First-principles data

Nb2SiC (P4/mmm), +2% biaxial strain in the (001) plane, other dimensions held by PBE => near-Fermi-level density of states (DOS, window half-width ≈ 0.2 eV) 0.558 states/eV per atom, Fermi-surface average of v_F 5.432 10⁵ m/s, E_strained − E_unstrained 16.87 meV atom⁻¹, average of the two in-plane principal stresses (tension taken as positive) 9.154 GPa
Hf2Si3C4Ge (No. 160) by rev-vdW-DF2 => unit-cell edge length a 3.192 Å, lattice parameter c 46.49 Å, ρ_calc 6.825 g/cm3, average nearest-neighbor distance ⟨d_NN⟩ 2.004 Å, shortest Hf–X distance (X in the first shell) 2.063 Å, maximum first-shell bond length around hafnium 2.258 Å
HfV3N4 (No. 123) by GFN1-xTB (tight binding) => min. optical phonon freq. at Γ (imag. as negative) -87.38 cm⁻¹
Ga3AlP4 (R3m), +2.4% biaxial strain in the (0001) plane, other dimensions held by SevenNet-0 (machine-learned potential) => E_strained − E_unstrained 12.51 meV atom⁻¹, average of the two in-plane principal stresses (tension taken as positive) 3.843 GPa
Mg14MoGa (No. 38) by r²SCAN => near-Fermi-level density of states (DOS, window half-width ≈ 0.4 eV) 0.526 states/eV per atom
TaVO4 (No. 65), +1.6% (001) biaxial strain, out-of-plane dimension fixed by PBE => N(E_F) 0.424 states/eV per atom, spin polarisation near the Fermi level 98.21 %, maximum local spin moment 1.779 μB, E_strained − E_unstrained 7.076 meV atom⁻¹, average of the two in-plane principal stresses (tension taken as positive) 6.572 GPa
NaAs (No. 19), at 4 GPa by PBEsol => volume per atom 21.2 Å3/atom
TaPt3Se8 (No. 10), biaxially strained by +3.6% in the (100) plane by PBE+D3(BJ) => volume per atom 21.4 Å3/atom
In3PAsSb (No. 8) by PBE+D4 => Hill shear modulus 24.64 GPa, VRH-averaged elastic modulus E 63.90 GPa, Poisson's ratio (Voigt–Reuss–Hill average) 0.296, Vickers hardness H_V from an empirical formula 3.721 GPa, polycrystalline longitudinal elastic wave velocity v_l 3.997 km/s, transverse wave speed c_T in a polycrystalline solid 2.150 km/s
MgO (Fm-3m), +1.6% biaxial strain in the (111) plane by PBE (remark: without LO-TO splitting) => highest phonon wavenumber at q = 0 (without LO–TO splitting) 348 cm⁻¹; vs observed: unstrained MgO (rocksalt, Fm-3m): highest zone-centre phonon 401 cm⁻¹ (powder, IR absorption)
anatase TiO2 (I41/amd) by HSE03 => computed energy gap 3.30 eV; vs observed: band gap 3.2 eV (anatase)
AlBP2 (No. 12) by rev-vdW-DF2 => ρ_calc 2.834 g/cm3, average nearest-neighbor distance ⟨d_NN⟩ 2.003 Å, unit-cell edge length a 10.80 Å, lattice parameter b 3.262 Å, lattice parameter c 7.245 Å, conventional-cell β 113.6 °
SrFe2OS2 (Pmmn) by PBEsol => net magnetization 1.27 μB/atom
TaSbO5 (No. 10), biaxially strained by +1.6% in the (001) plane by AM05 => average of the two in-plane principal stresses (tension taken as positive) 4.355 GPa
Si6Ge3CSn2 (No. 1), +3% (010) biaxial strain, out-of-plane dimension fixed by PBEsol => E_strained − E_unstrained 21.75 meV atom⁻¹, average of the two in-plane principal stresses (tension taken as positive) 5.256 GPa
Ta3Co5Si2 (No. 127) by PBE => volume per atom 13.0 Å3/atom
rock-salt ScP by PBE => ρ_calc 3.359 g/cm3, average nearest-neighbor distance ⟨d_NN⟩ 2.657 Å, unit-cell edge length a 5.315 Å, average P-site bond length (6 nearest neighbors) 2.657 Å; vs observed: density 3.365 g/cm³ (NaCl type, powder, x-ray density), a = 5.309 Å (NaCl type, 298 K)
cubic PbHfO3 by PBEsol => computed direct band gap 2.342 eV; vs observed: PbHfO3 (perovskite, Pbam): band gap 3.4 eV (optical measurement)
Hf3Zr3Al6C10 (No. 156), at 2.5 GPa by PBE => near-Fermi-level density of states (DOS, window half-width ≈ 0.4 eV) 0.089 states/eV per atom
Li4InVO6 (Cm), +0.5% biaxial strain in the (001) plane by PBEsol => maximum first-shell bond length around oxygen 1.967 Å, (001) out-of-plane strain -0.608 %
CrTi2TaC4 (No. 65) by PBE => volume per atom 10.1 Å3/atom
Al3PAs2 (No. 8) by PBEsol => ΔE_f -0.48 eV per atom
La3Al3N2O6 (No. 8), ε_[001] = -2.4%, uniaxial by PBEsol => unit-cell edge length a 12.11 Å, lattice parameter b 5.874 Å, lattice parameter c 6.985 Å, ρ_calc 4.995 g/cm3, average nearest-neighbor distance ⟨d_NN⟩ 1.909 Å, shortest Al–X distance (X in the first shell) 1.688 Å
LuYCo4 (No. 216), ε_[110] = +2%, uniaxial by PBE => ρ_calc 9.170 g/cm3, average nearest-neighbor distance ⟨d_NN⟩ 2.638 Å, shortest Y–X distance (X in the first shell) 2.916 Å, maximum first-shell bond length around yttrium 3.098 Å, mean transverse strain ε_trans -0.740 %